Calculated properties

compound	space group	system	functional	remark	result	experimental value
InNiCu$_{2}$Sn$_{8}$	I4/mmm, no. 139	-	HSE12s	-	theoretical band gap 0.00 eV	-
CaCuPtSi$_{2}$	I-4m2, no. 119	(001)-plane biaxial strain: +2.4%, cell clamped out of plane	DFT (LDA)	-	density of states within about 0.2 eV of the Fermi level 0.452 states/eV per atom	-
Mg2ZnO3	I4/mmm	-1.6% uniaxial strain along [001]	DFT-r2SCAN	-	lattice constant a 3.004 Å; lattice constant c 12.46 Å; density 4.787 g/cm³; mean distance to the nearest neighbour 2.071 Å; shortest distance from O to its first shell of neighbours 2.064 Å; longest distance from O to its first shell of neighbours 2.124 Å	-
Cu$_{2}$CdTiS$_{4}$	I-42m, no. 121	[100] axis strained uniaxially by -1.5%	DFT-r2SCAN	-	theoretical smallest direct gap 0.975 eV	-
SrAuSi	I-4m2, no. 119	-	DFT-r2SCAN	-	volume 24.4 Å³ per atom	-
In3AlP2Sb2	P3m1	on the lattice of Ga3AlP2Sb2	DFT-r2SCAN	-	density of states within about 0.2 eV of the Fermi level 0.088 states/eV per atom	-
CuAl2-type AgIn$_{2}$	-	biaxial ε$_{∥}$ = -3%, (110) plane	HISS	-	volume 21.9 Å³ per atom	unstrained AgIn2 (I4/mcm): volume 22.17 Å³/atom (diffraction)
WCr$_{2}$	Fd-3m, no. 227	-	r²SCAN+rVV10	-	volume 12.7 Å³ per atom	-
La$_{2}$ZnGa	P4/mmm, no. 123	-	PET-OMat-S (machine-learned potential)	without LO-TO splitting	highest zone-center phonon frequency 115 cm⁻¹	-
PdNiSb	F-43m, no. 216	-	DFT-HSE06	-	formation energy -0.32 eV per atom	-
PtPdNi4	F-43m	-	HISS	-	density of states within about 0.2 eV of the Fermi level 0.369 states/eV per atom; spin polarisation near the Fermi level -53.75 %; largest spin moment on one atom 0.919 μB	-
W2IrCu	I4/mmm	-	DFT-PBEsol	-	density of states within about 0.2 eV of the Fermi level 1.070 states/eV per atom; mean Fermi velocity 3.219 10⁵ m/s; shear modulus (Hill average) 86.75 GPa; Young's modulus (Hill average) 237.3 GPa; elastic constant C11 343.5 GPa; elastic constant C12 318.2 GPa	-
HfV$_{2}$O$_{4}$	I4$_{1}$/amd, no. 141	-	HSE03	-	theoretical band gap 2.89 eV	-
K2Na2Mg3ZnP4	Fmm2	-	DFT-PBEsol	-	formation energy -0.57 eV per atom	-
AuGaI$_{4}$	I-4, no. 82	using the AgGaI$_{4}$ cell parameters	evGW0@r²SCAN	-	theoretical smallest direct gap 3.679 eV	-
Cs$_{2}$InCl$_{5}$	I4mm, no. 107	-	DFT-r2SCAN	-	mean electron effective mass 0.67 electron masses	-
CaPd$_{2}$Ge$_{2}$	I4/mmm, no. 139	-	DFT-HSE06	-	formation energy -0.80 eV per atom	-
ScAgW2O8	I-4m2	at 7.5 GPa	mBJ	-	theoretical smallest direct gap 1.613 eV	-
Pt2Cu3	R-3m	+2.4% biaxial strain in the (0001) plane	LDA (VWN)	-	density of states within about 0.2 eV of the Fermi level 0.408 states/eV per atom	-
Ni$_{3}$Ag$_{2}$Bi	P-6m2, no. 187	-	DFT-PBEsol	-	volume 16.5 Å³ per atom	-
Zr$_{2}$TiS$_{3}$H$_{3}$Br$_{3}$	Cm, no. 8	-	rVV10	-	formation energy -1.26 eV per atom	-
TiTe2	R3m	-	r²SCAN+rVV10	-	density of states within about 0.2 eV of the Fermi level 0.540 states/eV per atom; mean Fermi velocity 2.030 10⁵ m/s	-
Hg3SSeTe	Imm2	-	rev-vdW-DF2	-	formation energy -0.11 eV per atom	-
TaFe$_{2}$Al	Fm-3m, no. 225	using the VFe$_{2}$Al cell parameters	WC	-	net magnetic moment 0.00 μB per atom	-
SrCaNI	P6$_{3}$mc, no. 186	-	DFT-r2SCAN	-	lattice constant a 3.906 Å; lattice constant c 15.03 Å; density 4.491 g/cm³; mean distance to the nearest neighbour 2.752 Å	-
BiPO4	I41/a	-	DFT-PBEsol	-	bulk modulus 150 GPa	BiPO4 (P21/c): bulk modulus 117 GPa (high-pressure powder X-ray diffraction)
Sr$_{3}$AsP	Pmmn, no. 59	-	DFT-HSE06	-	density 3.790 g/cm³; mean distance to the nearest neighbour 3.048 Å; lattice constant a 4.458 Å; lattice constant b 7.650 Å; lattice constant c 9.475 Å; mean distance from the P site to its 8 nearest neighbours 3.366 Å	-
CoPtNi$_{2}$N	P4/mmm, no. 123	-	DFT-PBEsol	not the ground state	volume 10.5 Å³ per atom	-
Ti$_{2}$Ir$_{3}$RhSn$_{2}$	C222, no. 21	-	DFT-r2SCAN	-	volume 15.7 Å³ per atom	-
GaN	R3m, no. 160	external pressure of 2.5 GPa	DFT-HSE06	-	theoretical smallest direct gap 3.175 eV	GaN (P63mc) at ambient pressure: band gap 3.42 eV (direct)
TaNb2Mo5	I4/mmm	-	DFT-PBEsol	-	formation energy -0.13 eV per atom	-
Rb$_{2}$CaCl$_{4}$	I4/mmm, no. 139	-	PET-MAD-S 1.6 (machine-learned potential)	-	bulk modulus 20 GPa	-